First-principles data

We ran DFT-PBE on a free-standing 2D crystal of CrOCl and found that its magnetization M is 1.00 μB/atom.

We ran DFT-PBEsol on IrCo2Ga3 [P4/mmm] and found that its magnetization M is 0.09 μB/atom.

When Co4ZnPb [P-6m2] is calculated with DFT (r2SCAN), the magnetization M is 1.08 μB/atom.

When Gd2Ru3Fe3Si4 [P2/m] is calculated with revPBE+U, the magnetization M is 1.52 μB/atom.

We ran DFT-PBE on Mn3SnC [Pm-3m] (+2% biaxial strain in the (001) plane, other dimensions held) and found that its magnetization M is 0.69 μB/atom. In the lab, unstrained Mn3SnC (cubic antiperovskite, Pm-3m) shows a saturation moment per atom of 0.234 μB (powder, 5 K, SQUID magnetization).

We ran DFT (r2SCAN) on FeCo9 [Amm2] (-3% uniaxial strain along [010]) and found that its magnetization M is 1.84 μB/atom.

When Co2CuIn [P3m1] is calculated with LAK, the magnetization M is 0.96 μB/atom.

When Pb2CrGaO5 [Ima2] is calculated with PBE+U, the magnetization M is 0.00 μB/atom.

When NbVO4 [Pmn21] is calculated with DFT-PBE, the magnetization M is 0.33 μB/atom.

We ran DFT-PBE on Re2S2SeTe [P3m1] and found that its magnetization M is 0.00 μB/atom.

When HfCrCN [R3m] is calculated with rev-vdW-DF2, the magnetization M is 0.60 μB/atom.

We ran DFT-PBE on AgCo [P-6m2] (on the lattice of RhCo) and found that its magnetization M is 0.81 μB/atom.

When Fe2Te3O8 [C2/c] is calculated with DFT (r2SCAN), the magnetization M is 0.00 μB/atom.

When Co2PtNi [C2/m] (+2.4% biaxial strain in the (001) plane) is calculated with SCAN, the magnetization M is 1.24 μB/atom.

When Fe3Co2Ni3 [P-4m2] is calculated with DFT-PBE, the magnetization M is 1.58 μB/atom.

We ran DFT-PBEsol on Pb2BiVO6 [P4/mmm] (at 2 GPa) (remark: not the ground state) and found that its magnetization M is 0.10 μB/atom.

We ran DFT-PBEsol on B2 FeAl (+1% biaxial strain in the (110) plane) and found that its magnetization M is 0.36 μB/atom.

When LiNiAl2 [Fm-3m] (on the lattice of LiIrAl2) is calculated with DFT-PBEsol, the magnetization M is 0.00 μB/atom.

We ran DFT (r2SCAN) on TiVO4 [Pmmm] and found that its magnetization M is 0.17 μB/atom.

We ran LDA (VWN) on LaFeO3 [Pm-3m] and found that its magnetization M is 0.53 μB/atom. In experiments on LaFeO3 (orthorhombic perovskite, Pnma), the saturation moment per atom is 0.0088 μB (single crystal, in a saturating field, weak ferromagnetic moment of canted antiferromagnet, bulk).

When Fe3Ni2 [C2/m] (-2.25% uniaxial strain along [001], other dimensions held) is calculated with DFT-PBEsol, the magnetization M is 1.70 μB/atom. When unstrained Fe0.6Ni0.4 (alloy, Fm-3m) is measured, the saturation moment per atom is 1.673 μB (5 K, SQUID magnetometry).

We ran DFT (r2SCAN) on MgCu2-type ZrFe2 and found that its magnetization M is 1.13 μB/atom. When ZrFe2 (Fd-3m) is measured, the saturation moment per atom is 1.04 μB (cubic Laves, polycrystal, 4.2 K, saturation magnetization).

When TiRhCoAl [Pmmm] is calculated with DFT-PBE, the magnetization M is 0.15 μB/atom.

When SrCo2As2 [I4/mmm] is calculated with DFT (r2SCAN), the magnetization M is 0.24 μB/atom.